DFT results

We ran DFT (PBE) on a neutral O vacancy defect (Vac_O) (next to 1 Ga) in monoclinic AlGa2InO6 (#8) (30-atom supercell) and found that its computed widest DOS gap near the Fermi level EF is 2.164 eV and its computed E_LUMO − E_HOMO is 2.164 eV.

When Ga incorporated on the C sublattice (Ga_C) in orthorhombic LiC (#71) (on 1 of 16 sublattice sites) is calculated with HSE06@PBE (remark: doubtful), the computed widest DOS gap near the Fermi level EF is 1.445 eV.

When a neutral Pb vacancy in matlockite (PbFCl) (P4/nmm) (24-atom cell) is calculated with HSE06@PBE, the computed widest DOS gap near the Fermi level EF is 3.534 eV and the computed E_LUMO − E_HOMO is 1.146 eV. In the lab, undoped PbFCl (P4/nmm) shows a band gap of 5.2 eV (single crystal, reflection spectroscopy).

When O substituting for N (site 1 of 2) in beta-Si3N4 (P63/m) (1 in 24) is calculated with r²SCAN+D3(BJ), the computed widest DOS gap near the Fermi level EF is 4.799 eV and the computed E_LUMO − E_HOMO is 0.000 eV. In experiments on undoped Si3N4 (amorphous), the band gap is 5.0 eV (approximate value).

When Hg incorporated on the Ga sublattice (Hg_Ga) in monoclinic GaNaK2As2 (#15) (on 1 of 4 sublattice sites) is calculated with DFT (LDA) (remark: doubtful), the computed widest DOS gap near the Fermi level EF is 0.575 eV.

When rhombohedral TaLi2SbO6 (#146) is calculated with DFT (r2SCAN), the computed widest DOS gap near the Fermi level EF is 3.769 eV and the computed E_LUMO − E_HOMO is 3.769 eV.

When a neutral O vacancy defect (Vac_O) (site 3 of 4) in monoclinic Hf3SrBa2O9 (#10) (30-atom supercell) is calculated with HSE06@PBE, the computed widest DOS gap near the Fermi level EF is 3.471 eV and the computed E_LUMO − E_HOMO is 1.264 eV.

When neutral antisite Si on the Sn sublattice (Si_Sn) (site 2 of 3) in monoclinic ordered Sn1.5Si1.5N4 (#6) (28-atom supercell) is calculated with HSE06@PBE, the computed widest DOS gap near the Fermi level EF is 2.965 eV and the computed E_LUMO − E_HOMO is 2.965 eV.

We ran vdW-DF on a neutral N vacancy defect (Vac_N) (site 3 of 4) in rhombohedral Ge2SiN4 (#160) (28-atom supercell) and found that its computed widest DOS gap near the Fermi level EF is 0.759 eV and its computed E_LUMO − E_HOMO is 0.000 eV.

When Sn incorporated on the In sublattice (Sn_In) in tetragonal Al2GaInN4 (#111) (on 1 of 4 sublattice sites) is calculated with HSE03, the computed widest DOS gap near the Fermi level EF is 2.691 eV and the computed E_LUMO − E_HOMO is 0.000 eV.

We ran DFT (PBEsol) on orthorhombic PbTlPS4 (#62) and found that its computed widest DOS gap near the Fermi level EF is 1.815 eV and its computed E_LUMO − E_HOMO is 1.815 eV.

When monoclinic Ti2ZrHfO8 (#3) is calculated with DFT (PBEsol), the computed widest DOS gap near the Fermi level EF is 3.081 eV and the computed E_LUMO − E_HOMO is 3.081 eV.

We ran DFT (r2SCAN) on Zn substituting for Al in InAlPAs (R3m) (1 in 7) and found that its computed widest DOS gap near the Fermi level EF is 1.631 eV and its computed E_LUMO − E_HOMO is 0.000 eV.

When neutral antisite Sb on the Al sublattice (Sb_Al) in aluminum antimonide (32-atom supercell) is calculated with DFT (PBE), the computed widest DOS gap near the Fermi level EF is 0.428 eV and the computed E_LUMO − E_HOMO is 0.428 eV. Experiment gives undoped AlSb (F-43m) a band gap of 1.58 eV (indirect).

We ran r²SCAN+rVV10 on B incorporated on the Si sublattice (B_Si) in orthorhombic ZnMgSiO4 (#74) (on 1 of 8 sublattice sites) and found that its computed widest DOS gap near the Fermi level EF is 3.476 eV and its computed E_LUMO − E_HOMO is 0.000 eV.

When half-Heusler NiScSb (#216) is calculated with DFT (LDA), the computed widest DOS gap near the Fermi level EF is 0.247 eV and the computed E_LUMO − E_HOMO is 0.247 eV. In the lab, it shows a band gap of 0.38 eV (Arrhenius fit of resistivity).